[AM05] CrNi3 (space group Pmmn, orthorhombic) (remark: not the ground state): net magnetization = 0.00 μB per atom
[PET-MAD-S 1.6 (machine-learned potential)] LaYCF (space group R-3m, rhombohedral), superlattice with 2/2 periodicity: second-order elastic constant C44 = 49.86 GPa
[DFT-LDA] Ba2TaSnO6 (space group R-3m, rhombohedral), superlattice with 2/2 periodicity (remark: doubtful: it includes the strain energy of another functional's geometry): E_form = -2.94 eV atom⁻¹
[DFT (r2SCAN)] LaCo2Ge2 (space group I4/mmm) (remark: doubtful: it includes the strain energy of another functional's geometry): E_form = -0.52 eV atom⁻¹
[rSCAN] V6NiSi (space group Pm-3, cubic), superlattice with 1/1 periodicity: net magnetization = 0.34 μB per atom
[DFT (r2SCAN)] SrPt2 (space group Fd-3m): lattice constant a = 7.828 Å, density = 13.23 g/cm³, mean distance to the closest neighbouring atom = 2.927 Å, average bond length from Pt to its 6 closest atoms = 2.768 Å [expt.: a = 7.777 Å (powder), density 13.65 g/cm³ (Cu2Mg type (C15))]
[DFT (PBE)] AlSb: computed band gap = 1.25 eV [expt.: band gap 1.6 eV (zincblende, 0 K)]
[PBE+D3(BJ)] WSTe, sheet, two layers, turned 180°, S over W: lattice constant a = 3.324 Å, mean distance to the closest neighbouring atom = 2.525 Å, thickness d from the bottommost to the topmost atom = 9.892 Å, distance between the centres of the two layers = 6.481 Å
[DFT (r2SCAN)] AlBSb2 (space group P-4m2, tetragonal) (remark: doubtful: the gap is so narrow that the bands may be crossed or inverted): computed band gap = 0.12 eV
[DFT (PBEsol)] Cu4O2SeS (space group P21, monoclinic), superlattice with 2/2 periodicity: density = 5.827 g/cm³, mean distance to the closest neighbouring atom = 2.048 Å, lattice constant a = 5.705 Å, conventional-cell β = 91.22 deg, average bond length from Se to its 4 closest atoms = 2.358 Å, average bond length from S to its 4 closest atoms = 2.244 Å
[AM05] InGaNAs (space group Pm, monoclinic), superlattice with 1/1 periodicity: computed band gap = 0.00 eV
[EAM (force field)] hcp Ti: mean atomic volume = 17.9 A^3/atom [expt.: volume 17.64 Å³/atom (diffraction)]